Crystal  Space group  System  experiment  Theory  Volume [Å³ per atom]
HfSe3  P21/m, monoclinic  -  -  r2SCAN+D4  24
FeGa  Pm-3m, cubic  treated as non-magnetic  FeGa (R-3m): volume 13.33 Å³/atom (diffraction)  r²SCAN  12
Bi3La4Te  I4/mmm, tetragonal  -  -  r²SCAN  36
Ac2SnTe  I41/amd, tetragonal  -  -  r²SCAN  39
LuRh3B  Pm-3m  -  volume 14.16 Å³/atom (diffraction)  r2SCAN+rVV10  14
CMg16N16Zr32  R3m, rhombohedral  treated as non-magnetic  -  r²SCAN  18
In2Mg3Se6  R-3m, rhombohedral  -  -  r2SCANh  25
Ca3O9Sc4  R3, rhombohedral  -  -  r²SCAN  13
B20 CrSi  -  treated as non-magnetic  CrSi (P213): volume 12.33 Å³/atom (diffraction)  r²SCAN  12
Ho2S3  Pnma, orthorhombic  -  -  r²SCAN  21
Cu12Sc11Se36Sr12Y  C2/m, monoclinic  -  -  r²SCAN  23
Ag2Al5  R-3m  -  -  r²SCAN  16
ErO6Sm3  Ia-3, cubic  -  -  r²SCAN  16
InMn7N2  P4/mmm, tetragonal  -  -  r²SCAN  13
Cu2GeMgTe4  I-42m, tetragonal  -  -  HSEsol  28
GeHg7Mg8O16  C2/m, monoclinic  -  -  B3LYP  14